{"formula": "orthorhombic In4SbBi3", "sg": "Pmma, orthorhombic", "case": "sheared by +4.5% between the [100] and [001] axes", "xc": "PET-OMat-S (machine-learned potential)", "energy relative to the unstrained cell [meV/atom]": 3.567, "shear stress [GPa]": 0.777}
{"formula": "WReSe3Te", "sg": "P3m1", "xc": "rSCAN", "remark": "doubtful: it includes the strain energy of another functional's geometry", "formation energy [eV per atom]": -0.23}
{"formula": "trigonal Al3AsSb2", "sg": "P3m1, trigonal", "case": "-1% (10-10) biaxial strain", "xc": "GW (G₀W₀@PBE)", "calculated band gap [eV]": 1.09}
{"formula": "tetragonal Hf2PtZn", "sg": "P4mm, tetragonal", "xc": "MACE-MPA-0 (machine-learned potential)", "formation energy [eV per atom]": -0.58}
{"formula": "SnZnS2", "case": "sheet", "xc": "r2SCAN meta-GGA", "remark": "doubtful", "ionization potential [eV]": 6.66}
{"formula": "GeHf2O6", "sg": "C222", "case": "+1% biaxial strain in the (100) plane", "xc": "PET-OMat-S (machine-learned potential)", "energy relative to the unstrained cell [meV/atom]": 1.020, "mean in-plane stress, positive in tension [GPa]": 0.761}
{"formula": "3R-MoSSe", "sg": "R3m, rhombohedral", "case": "under biaxial strain of +2% in the (0001) plane, other dimensions fixed", "xc": "DFT (PBE)", "remark": "doubtful", "mean electron effective mass [electron masses]": 0.71}
{"formula": "h-boron nitride", "case": "+2% uniaxial strain parallel to [1-100]", "xc": "GFN1-xTB (tight binding)", "calculated smallest direct gap [eV]": 3.292, "experiment": "BN (hexagonal (layered), P63/mmc): smallest direct gap 6.42 eV (film, 300 K, photocurrent excitation spectroscopy)"}
{"formula": "hexagonal HfMoN2", "sg": "P-6m2, hexagonal", "case": "-2% (0001) biaxial strain", "xc": "PET-MAD-S 1.6 (machine-learned potential)", "volume [Å³ per atom]": 10.3}
{"formula": "hexagonal WSi", "sg": "P-6m2, hexagonal", "xc": "DFT (PBEsol)", "formation energy [eV per atom]": -0.14}
{"formula": "rhombohedral Sc3GaO6", "sg": "R3, rhombohedral", "case": "+3% (11-20) biaxial strain", "xc": "vdW-DF", "remark": "doubtful", "hole mass (harmonic mean over directions) [m_e]": 1.371}
{"formula": "rhombohedral Cd2PCl", "sg": "R3m, rhombohedral", "xc": "PET-OMat-S (machine-learned potential)", "formation energy [eV per atom]": -0.45}
{"formula": "tetragonal HfTiNbN3", "sg": "I4mm, tetragonal", "xc": "DFT (PBE)", "density of states within about 0.2 eV of the Fermi level [states/eV per atom]": 0.362, "Drude plasma energy (mean over directions) [eV]": 7.038, "Drude plasma energy (in the basal plane) [eV]": 8.488, "resistivity times mean free path, ρλ (mean over directions) [10⁻¹⁶ Ω m²]": 7.969, "resistivity times mean free path, ρλ (in the basal plane) [10⁻¹⁶ Ω m²]": 5.570}
{"formula": "tetragonal CsKWF6", "sg": "P42/mmc, tetragonal", "xc": "WC", "volume [Å³ per atom]": 18.9}
{"formula": "orthorhombic HfNbO4", "sg": "Pmn21, orthorhombic", "xc": "MACE-MPA-0 (machine-learned potential)", "remark": "without LO-TO splitting", "highest zone-center phonon frequency [cm⁻¹]": 668}
{"formula": "NaAgFBr", "sg": "R3m", "xc": "PET-MAD-S 1.6 (machine-learned potential)", "elastic constant C11 [GPa]": 40.07, "elastic constant C12 [GPa]": 40.99, "elastic constant C13 [GPa]": 27.74, "elastic constant C33 [GPa]": 44.60, "elastic constant C44 [GPa]": -2.30}